Computed values

compound  symmetry  case  method  remark  result  measured
HfZr₇C₃N₅  Cm  -  PET-OMat-S (machine-learned potential)  -  G_VRH 153.5 GPa; Hill-averaged Young's modulus 377.9 GPa; frequency of the highest optical mode at Γ in the computed cell 625.3 cm⁻¹; excess enthalpy over a mechanical mixture of C2/m HfZr₇N₈ and C2/m HfZr₇C₈ -43.54 meV per atom; Poisson's ratio (Hill) 0.231; longitudinal acoustic velocity (polycrystalline average) 7.542 km s⁻¹  -
Ga₃AsSb₂  Cmc2₁  (110) facet, film 12.4 angstroms in thickness  r2SCANh+D4  -  conduction band minimum below the vacuum level 3.66 eV  -
Ga3PAsSb  P3m1  Si substituting for Ga (next to 1 As and 3 P), 1 in 12  hybrid DFT (HSE06)  -  calculated E_LUMO − E_HOMO 0.000 eV  -
NiCuAl₂  P4/mmm  (110) facet, film 8.3 angstroms in thickness  DFT (PBEsol)  -  WF 4.78 eV  -
CoPdSi  P-62m  aluminum substitutional on silicon (next to 6 Co and 3 Pd), 1 of 9 replaced  DFT (r2SCAN)  doubtful: it includes the strain energy of another functional's geometry  substitutional energy 0.56 eV  -
ordered Ge₀.₃₇₅Si₀.₆₂₅  R3m  gallium substitutional on germanium (site 3 of 3), 1 of 12 replaced  PET-OMAD-S (machine-learned potential)  -  substitutional energy 0.20 eV  -
AlB4P5  Cm  neutral P vacancy (site 4 of 5), 30-atom cell  DFT (PBE)  -  average outward movement of the atoms coordinating the defect site 0.308 Å; largest atomic shift in the host crystal 0.401 Å  -
ZrSnS₄  P2/m  free-standing 2D crystal, 3 monolayers  DFT (r2SCAN)  -  valence band maximum below the vacuum level 6.85 eV  -
CoNiB₂  C2/m  (100) facet, film 10.8 angstroms in thickness  DFT (PBE)  -  density of states N(E) averaged over approximately EF ± 0.2 eV 0.563 states/eV per atom  -
CoAl₆  Immm  -  MEAM (force field)  without LO-TO splitting  maximum zone-center phonon frequency (no LO-TO splitting) 384 cm⁻¹  -
ordered Sn₀.₁₂₅Si₀.₃₇₅Ge₀.₅  P-43m  -  AM05  -  cell volume per atom 23.2 Å^3/atom  -
IrCo₂  Immm  (100) facet, film 5.1 angstroms in thickness  revPBE  doubtful  density of states N(E) averaged over approximately EF ± 0.2 eV 2.414 states/eV per atom  -
LiSbTi₂O₆  R3  -  DFT (PBE)  -  frequency of the highest optical mode at Γ in the computed cell 781.8 cm⁻¹  -
Ag3Sb  Pmm2  neutral Ag vacancy (site 1 of 3), 32-atom cell  DFT (PBE)  -  average outward movement of the atoms coordinating the defect site -0.015 Å; largest atomic shift in the host crystal 0.217 Å  -
Ti2NiSn  Ama2  -  MACE-MPA-0 (machine-learned potential)  -  cell volume per atom 16.4 Å^3/atom  -
MnBi₂Te₄  R-3m  free-standing 2D crystal, 1L  optB88-vdW  -  conduction band minimum below the vacuum level 4.13 eV  -
TiNbN₂  I4₁/amd  neutral nitrogen vacancy, 32-atom cell, chemical potentials of the pure elements  DFT (r2SCAN)  -  defect formation energy 2.22 eV  -
B1 scandium arsenide  -  neutral interstitial fluorine atom, 32 atoms/cell  DFT (LDA)  -  density of states N(E) averaged over approximately EF ± 0.4 eV 0.164 states/eV per atom  -
Si2CGe  Cm  -  DFT (PBEsol)  -  lattice parameter a 12.79 Å; cell parameter along the b axis 3.380 Å; c 8.606 Å  -
AuCu₂  P-3m1  (11-20) facet, film 7.0 angstroms in thickness  DFT (PBE)  -  WF 4.62 eV  -
RuCuAl₄  P2₁/m  (100) facet, film 12.4 angstroms in thickness  DFT (PBE)  -  calculated energy gap 0.00 eV  -
Al₃NAs₂  I-4m2  (100) facet, film 5.6 angstroms in thickness  DFT (PBE)  -  surface energy 0.76 J m⁻²  -
TiP-type zirconium monoarsenide  -  (11-20) facet, film 9.5 angstroms in thickness  DFT (LDA)  -  density of states N(E) averaged over approximately EF ± 0.2 eV 0.575 states/eV per atom  -
ordered W₀.₅Mo₀.₅O₂  Cmmm  (010) facet, film 10.5 angstroms in thickness  DFT (PBEsol)  -  mean nearest-neighbour (NN) spacing 1.939 Å; slab thickness d between the centres of the outermost atoms 9.898 Å; min. internuclear distance 1.860 Å  -
monoclinic lithium metazirconate  -  (010) facet, film 4.5 angstroms in thickness  DFT (PBE)  -  valence band maximum below the vacuum level 4.76 eV  -
Al3GaO6  R3  -  WC  doubtful: it includes the strain energy of another functional's geometry  ΔEf -2.96 eV/atom  -
WMo₆  R-3  (11-20) facet, film 17.6 angstroms in thickness  EAM (force field)  -  surface energy 2.40 J m⁻²  -
IrRu₂NiGe₂  P-4m2  -  MACE-MPA-0 (machine-learned potential)  -  cell volume per atom 14.1 Å^3/atom  -
Pt₂Ni₃  C2/m  manganese substitutional on nickel (site 1 of 2), 1 of 18 replaced  DFT (PBE)  -  density of states N(E) averaged over approximately EF ± 0.4 eV 1.401 states/eV per atom; spin polarization ratio near the Fermi energy -44.51 %; net μ_spin per cell 19.47 μB; largest single-site spin moment (m_max) 3.425 μB  -
TiFe  Pm-3m  -  EAM (force field)  -  cell volume per atom 14.1 Å^3/atom  volume = 13.18 Å³/atom (diffraction)
TaNbO₅  Pm  neutral oxygen vacancy (next to 2 Ta), 28 atoms/cell  DFT (PBEsol)  doubtful  net μ_spin per cell 0.477 μB; largest single-site spin moment (m_max) 0.037 μB  -
SnSi2O6  C2/c  (001) surface, 7.7 Å film  DFT (PBE)  -  mean nearest-neighbour (NN) spacing 1.681 Å; slab thickness d between the centres of the outermost atoms 8.892 Å; min. internuclear distance 1.582 Å  -